## NiCu₅Pt in P1
r²SCAN results
density: 11.38 g/cm³
mean distance to the nearest neighbour: 2.517 Å
lattice constant a: 4.425 Å
lattice constant b: 4.439 Å
lattice constant c: 4.452 Å
mean distance from Ni to its 12 nearest neighbours: 2.556 Å

## HMnNiO₃ in Cmc2₁
GAM results
largest spin moment on one atom: 3.748 μB

## ZnMg₃O₄ in R3m, O-site N (N_O) (site 1 of 8), 4.17% N
r²SCAN results
net spin moment of the cell: 1 μB
largest spin moment on one atom: 0.392 μB

## matlockite-type BaFI in P4/nmm
PBEsol+D3 results
volume: 27 Å³ per atom
experiment: volume = 28.74 Å³/atom (diffraction)

## Cd2Zn2S3Se in Amm2, neutral Se-on-S antisite (site 1 of 2), 32-atom cell, from the pure elements
r2SCAN+rVV10 results
defect formation energy: 0.3 eV

## InAgTeSe in Pc
CAM-B3LYP results
computed band gap: 3.5 eV

## alpha-GeSe, Se-site S (S_Se), 1 in 16
HSE06 results
computed widest gap near the Fermi level: 1.373 eV
computed gap between filled and empty levels: 1.373 eV
experiment: undoped GeSe (Pnma): band gap = 1.0 eV (single crystal, optical absorption)

## GaIn₇As₆Sb₂ in Pm
SCAN0 results
remark: doubtful
computed widest gap near the Fermi level: 0.564 eV
computed gap between filled and empty levels: 0.564 eV

## NiSe₂ in P3̄m1
r²SCAN results
computed band gap: 0.0 eV

## SnZr₄Se₅Te₅ in P3m1, neutral vacant Se site (Va_Se) (site 1 of 5), 45-atom cell, from the pure elements
r2SCAN+D3(BJ) results
defect formation energy: 3.7 eV

## GaKH₂ in Cmcm
r2SCAN+D3(BJ)-ATM+SOC results
remark: doubtful
hole mass (harmonic mean over directions): 0.300 m_e

## scheelite-type MoCaO₄
rev-vdW-DF2 results
remark: doubtful: it includes the strain energy of another functional's geometry
energy of formation: -2.8 eV per atom
experiment: formation enthalpy = -1545 kJ/mol (298.15 K, solution calorimetry and solubility)

## RbTl3I4 in Cmmm, neutral I vacancy (next to 1 Rb and 5 Tl), 32-atom cell, from the pure elements
LDA results
remark: doubtful: it includes the strain energy of another functional's geometry
defect formation energy: 3.3 eV

## VSc₂C₂ (010) surface in C2/c, 19.3 Å film
HSE06 results
density of states within about 0.2 eV of the Fermi level: 0.421 states/eV per atom

## RbCuO2 in C2/c, (100) surface, 15.9 Å film
HSEsol results
ionization potential: 6.2 eV

## IrNi6Ag in P4/mmm
HSE03 results
computed band gap: 0.0 eV